[DFT-HSE06] AgYSe2 (P212121, #19): calculated bandgap = 2.1 eV
[r2SCAN+rVV10] La2NiAl8 (P4/mmm): calculated bandgap = 0.0 eV
[PBE0@PBE] lanthanum lutetium oxide (P3m1, #156): calculated bandgap = 6.8 eV [experimental value: LaLuO3 (Pnma): optical gap 5.6 eV (at an unstated temperature, on a single crystal)]
[PBE0] SnTiS2Se2 (P3m1, #156) (remark: doubtful: the step to a band edge, which was taken from another method's bands, may not hold here): calculated bandgap = 1.4 eV
[HSE06@PBE] KSrBr3 (P4/mbm), on the lattice of KSrCl3: calculated bandgap = 5.2 eV
[DFT-r2SCAN] ordered Hg0.5Zn0.5Se (R-3m, #166), at the lattice parameters of PbZnSe2: calculated bandgap = 0.0 eV
[DFT-r2SCAN] wurtzite GaAs (P63mc): calculated bandgap = 1.0 eV [experimental value: GaAs (cubic, F-43m): band gap 1.42 eV (direct)]
[HSE06@PBE] SnO (Pmn21), +2.25% shear strain between [001] and [100]: calculated bandgap = 2.0 eV [experimental value: unstrained SnO (P4/nmm): band gap 0.7 eV]
[DFT-r2SCAN] CrZrN2 (P4/mmm, #123), (001)-plane biaxial strain: +1.5%: calculated bandgap = 0.0 eV
[LDA (VWN)] HfSnO4 (Cmmm, #65): calculated bandgap = 2.2 eV
[DFT-PBE] SnSi2O6 (C2), on the lattice of GeSi2O6: calculated bandgap = 3.3 eV
[HSE06@PBE] Hf2ZrS5Se (P3m1): calculated bandgap = 1.4 eV